DFT results

r2SCAN+rVV10 gives C3Nb4Sn in P63/mmc a calculated band gap of 0.0 eV.
r²SCAN predicts that Ti6TlInN2 in P4/mmm has a reflectance at 589 nm of 52.18 %, a refractive index at 589 nm of 4.298, a refractive index at 193 nm of 1.367 and an extinction coefficient at 193 nm of 2.342.
WC gives MgMnSe2 in P-4m2 (pressurized to 6 GPa) a volume of 23 Å³ per atom.
DFT-LDA predicts that AsC2SeTi4 in P-6m2 has a volume of 13 Å³ per atom.
PET-OMat-S (machine-learned potential) predicts that Co3MnY2 in R-3m (remark: without LO-TO splitting) has a highest zone-center phonon of 252 cm⁻¹.
HSE gives CuNiPt in P3m1 a density of states within about 0.2 eV of the Fermi level of 0.247 states/eV per atom, a spin polarisation near the Fermi level of 9.29 % and a largest spin moment on one atom of 1.287 μB.
PET-MAD-S 1.6 (machine-learned potential) predicts that AsGaIn2P2 in Cm has an elastic Debye temperature of 303.0 K.
DD-r2SCANH gives Ag7F31Zr6 in R-3 (-1% [11-20] uniaxial strain) a calculated band gap of 6.7 eV.
optPBE-vdW predicts that MnP-type GePd has a volume of 17 Å³ per atom. Experimentally, it has a volume of 15.75 Å³/atom (diffraction).
LDA (VWN) predicts that delta3-MoN (pressurized to 5 GPa) has a density of states within about 0.4 eV of the Fermi level of 0.393 states/eV per atom.
PET-MAD-S 1.6 (machine-learned potential) gives Mo14NbTi in Cmmm (+1.5% [001] uniaxial strain) a volume of 16 Å³ per atom.
GGA-PBEsol gives AgAsI6Li2 in R-3 an elastic constant C13 of 14.30 GPa, an elastic constant C33 of 34.36 GPa, an elastic constant C44 of 9.00 GPa, a Poisson's ratio (Hill average) of 0.291, a longitudinal speed of sound in a polycrystal of 2.620 km/s and a transverse speed of sound in a polycrystal of 1.421 km/s.